1. copper on the (111) face of rhodium (temperature 250 °C, pressure 100 Pa): PBE (remark: counted from water less hydrogen) energy of adsorbed oxygen 0.65 eV
2. boron monophosphide (BP) [P3m1, #156]: HSE06 theoretical minimum direct energy gap 3.74 eV [expt.: BP (F-43m): smallest direct gap 4.25 eV (film, photo- and electroreflectance)]